GGA-PBEsol gives a (100) film of Zr2PdNi2 (thickness: approx. 10 Å, indexing: ordered cell) a DOS near EF (about ±0.2 eV) of 0.756 states/eV per atom.
GGA-PBEsol predicts that LaNi2Ga (P63/mmc) has a DOS near EF (about ±0.2 eV) of 0.740 states/eV per atom, an arithmetic mean of the Voigt and Reuss shear moduli of 38.07 GPa, an aggregate Young's modulus Y (VRH) of 100.4 GPa, an elastic constant C11 of 178.0 GPa, an elastic constant C12 of 74.26 GPa and an elastic constant C13 of 54.43 GPa.
MS1 gives a (11-20)-oriented MgHfAs2 surface (R-3m) (9.5 Å thick) a DOS near EF (about ±0.2 eV) of 0.253 states/eV per atom.
DFT-LDA gives a (100)-oriented BaPtZn3 surface (I4mm) (6.6 Å thick) a DOS near EF (about ±0.2 eV) of 0.394 states/eV per atom.
HSE predicts that a (100) film of BaPdSn3 (ca. 10 Å thick, outermost palladium exchanged for nickel) (remark: doubtful) has a DOS near EF (about ±0.2 eV) of 0.385 states/eV per atom.
GGA-PBEsol gives a (100)-oriented HfMn4As2 surface (P42/mnm) (6.9 Å thick) (remark: doubtful) a DOS near EF (about ±0.2 eV) of 0.746 states/eV per atom, a spin polarization P close to the Fermi level of 0.78 % and a largest atomic spin magnetic moment of 3.381 μ_B.
HSE03 gives Ru3GaAl2 (Cmmm) a DOS near EF (about ±0.2 eV) of 0.704 states/eV per atom.
GGA-PBEsol gives Sc5Ir4Pd (P4/mmm) (remark: doubtful) a DOS near EF (about ±0.2 eV) of 0.290 states/eV per atom.
HSE gives a (100)-oriented LuFe4Ge2 surface (P42/mnm) (10.5 Å thick) a DOS near EF (about ±0.2 eV) of 0.406 states/eV per atom, a spin polarization P close to the Fermi level of -16.89 % and a largest atomic spin magnetic moment of 3.136 μ_B.
r2SCAN+SOC predicts that ZrAu2Al (Fm-3m) (remark: doubtful) has a DOS near EF (about ±0.2 eV) of 0.317 states/eV per atom.
GGA-PBEsol gives a (100) film of Sc2Zn2Sn (thickness: approx. 10 Å, indexing: ordered cell, substitution: Hf for outermost Sc) a DOS near EF (about ±0.2 eV) of 0.787 states/eV per atom.
WC gives CoPd (P-3m1) a DOS near EF (about ±0.2 eV) of 1.177 states/eV per atom, a spin polarization P close to the Fermi level of -59.07 % and a largest atomic spin magnetic moment of 1.865 μ_B. In the lab, Co0.5Pd0.5 (alloy, Fm-3m) shows an ordered moment of 1.97 μB (for Co, magnetic diffuse neutron scattering).
DFT-LDA gives a (001)-oriented YNi2Zn4 surface (P42/mnm) (6.0 Å thick) a DOS near EF (about ±0.2 eV) of 0.459 states/eV per atom.
GGA-PBEsol gives a (100)-oriented ZrAuAl2 surface (Cmcm) (10.2 Å thick) a DOS near EF (about ±0.2 eV) of 0.643 states/eV per atom.
HISS gives a (100)-oriented TiRh2Al surface (I4/mmm) (8.2 Å thick) a DOS near EF (about ±0.2 eV) of 0.459 states/eV per atom.
HSE gives the (0001) surface of Ni3AuSb8 (R-3) (7.3 Å film) a DOS near EF (about ±0.2 eV) of 0.669 states/eV per atom.
MS0 gives the (100) surface of MgCu5 (C2/m) (11.6 Å film) a DOS near EF (about ±0.2 eV) of 0.350 states/eV per atom.
rVV10 gives Bi3Te2Se2 (C2/m) a DOS near EF (about ±0.2 eV) of 0.376 states/eV per atom.
GGA-PBEsol gives YMn2B2 (I4/mmm) a DOS near EF (about ±0.2 eV) of 0.681 states/eV per atom, a spin polarization P close to the Fermi level of 36.20 %, an arithmetic mean of the Voigt and Reuss shear moduli of 86.48 GPa, an aggregate Young's modulus Y (VRH) of 207.6 GPa, an elastic constant C11 of 201.9 GPa and an elastic constant C12 of 145.1 GPa.
rev-vdW-DF2 gives Cu3Al (P3m1) a DOS near EF (about ±0.2 eV) of 0.315 states/eV per atom.
GGA-PBEsol gives a (11-20) film of SrPdSb (thickness: approx. 9 Å, indexing: ordered cell, substitution: P for outermost Sb) a DOS near EF (about ±0.2 eV) of 0.785 states/eV per atom.
GGA-PBEsol predicts that the (110) surface of Y4HfRh5 (P4/mmm) (4.7 Å film) (remark: doubtful) has a DOS near EF (about ±0.2 eV) of 0.676 states/eV per atom.
WC gives MoMn2Ga (P4/mmm) (remark: doubtful) a DOS near EF (about ±0.2 eV) of 1.209 states/eV per atom, a Fermi-surface average of vF of 1.989 10⁵ m/s, a spin polarization P close to the Fermi level of 23.32 % and a largest atomic spin magnetic moment of 2.315 μ_B.
r²SCAN predicts that a (0001)-oriented Nb2V3Mo2 surface (R-3m) (18.7 Å thick) has a DOS near EF (about ±0.2 eV) of 1.156 states/eV per atom.